DFT results

Measurements on UAs2 (P4/nmm) find an ordered moment of 1.6 μB (tetragonal, for U, neutron diffraction). When UAs2 [P4/nmm] is calculated with rVV10, the DOS near E$_F$ (about ±0.2 eV) is 1.747 states/eV per atom, the spin polarization ratio near the Fermi energy is 78.52 % and the largest local spin magnetic moment μ$_{spin}$ is 1.518 Bohr magnetons.
When Cl$_6$LiNaPb$_2$ [R3] is calculated with DFT-HSE06 (remark: doubtful: it includes the strain energy of another functional's geometry), the formation energy is -1.48 eV atom⁻¹.
Experimentally, CaZrO3 (Pm-3m) has a volume of 12.99 Å³/atom (diffraction). When calcium zirconium oxide [Cmcm] is calculated with rigid-ion Morse (force field), the mean atomic volume is 13.2 Å³ per atom.
When CuO$_7$P$_2$Zn [C2/c] is calculated with DFT-HSE06, the net magnetic moment μ is 0.09 μB/atom.
When CoNiPd$_3$ [Cm] (fixed Pd$_3$RhNi cell) is calculated with DFT-PBEsol, the ⟨d$_{NN}$⟩ is 2.634 Å and the mean distance between the cobalt site and the 12 closest atoms is 2.672 Å.
When Ag$_2$NiPd$_9$ [P4/mmm] (biaxially strained by -2% in the (001) plane) is calculated with PBEsol+SOC (remark: doubtful: the k-mesh, or the interpolation on it, may be too coarse), the net magnetic moment μ is 0.11 μB/atom.
We ran PBEsol+DMFT on Fe$_2$Mn [C2/m] and found that its largest persistent d-electron local moment in the paramagnet is 0.771 Bohr magnetons, its maximum instantaneous local moment of a d shell is 2.202 Bohr magnetons and its mass enhancement factor is 1.980.
When CaIn$_4$Pd$_2$Si$_2$Sr [C2] is calculated with DFT-r2SCAN, the mean atomic volume is 22.3 Å³ per atom.
We ran DFT-HSE06 on NbCr2InB4 [Pmmm] (on the lattice of VCr2InB4) and found that its calculated band gap E$_g$ is 0.00 eV.
We ran DFT-HSE06 on GaAl3SbAs3 [P3m1] (-1.2% biaxial strain in the (0001) plane) and found that its calculated minimum direct band gap is 0.789 eV, its energy relative to the unstrained structure is 3.559 meV atom⁻¹ and its average in-plane normal stress (+ tensile, − compressive) is -2.045 GPa.
We ran DFT-PBEsol on Cd$_2$SrTe$_4$Y [Cmmm] and found that its DOS near E$_F$ (about ±0.4 eV) is 0.261 states/eV per atom and its relative energy vs. P2/m ordering is -69.84 meV atom⁻¹.
When inverse spinel magnesium orthotitanate [Imma] (biaxially strained by -1.5% in the (001) plane) is calculated with B3LYP, the calculated band gap E$_g$ is 4.47 eV.